Calculated properties

## theta-Al2Cu (I4/mcm)
PET-OMat-S (machine-learned potential) results
volume per atom: 14.9 A^3/atom
experiment: volume 14.96 Å³/atom (diffraction)

## intermetallic Pd2AgAu (P2/m, No. 10)
EAM (force field) results
volume per atom: 15.7 A^3/atom

## Sr2Ge (strontium germanide) (Fm-3m, No. 225), uniaxial strain ε = -0.5% along [111]
DFT-PBEsol results
volume per atom: 36.1 A^3/atom
experiment: unstrained Sr2Ge (Pnma): volume 33.67 Å³/atom (diffraction)

## RhSi2 (Fm-3m)
DFT (LDA) results
volume per atom: 14.6 A^3/atom

## LaPdAs2 (lanthanum palladium arsenide) (R-3m, No. 166)
PET-MAD-S 1.6 (machine-learned potential) results
remark: doubtful: it relaxed to a cell whose proportions differ from the given one's by over 8%
volume per atom: 21.3 A^3/atom

## Co4P4Se3S (R3)
DFT-PBEsol results
volume per atom: 13.7 A^3/atom

## CrB-type YGe (Cmcm, No. 63)
AM05 results
volume per atom: 22.1 A^3/atom

## intermetallic Hf3Fe2Ni (P4/mmm, No. 123), uniaxial strain ε = +1% along [100]
DFT-r2SCAN results
volume per atom: 15.5 A^3/atom

## intermetallic CdCu6In (P-6m2, No. 187)
DFT-r2SCAN results
volume per atom: 13.7 A^3/atom

## intermetallic NiInSn (Ima2, No. 46)
DFT-PBEsol results
volume per atom: 18.1 A^3/atom

## Sr3SeTe2 (Immm, No. 71)
DFT-r2SCAN results
volume per atom: 35.4 A^3/atom

## SrMg2As2O8 (R-3, No. 148)
SevenNet-l3i5 (machine-learned potential) results
volume per atom: 12.7 A^3/atom

## BaSrMgAs2 (barium strontium magnesium arsenide) (Cmc21, No. 36), at 1 gigapascals
MACE-MPA-0 (machine-learned potential) results
volume per atom: 29.9 A^3/atom

## Cu2GaSbSe4 (I-42m, No. 121)
DFT (LDA) results
volume per atom: 23.1 A^3/atom

## intermetallic Sc3ZrSn2 (P-4m2, No. 115)
DFT-PBEsol results
volume per atom: 22.9 A^3/atom

## BP (R-3m, No. 166)
DFT-r2SCAN results
volume per atom: 11.7 A^3/atom
experiment: BP (F-43m): volume 11.77 Å³/atom (diffraction)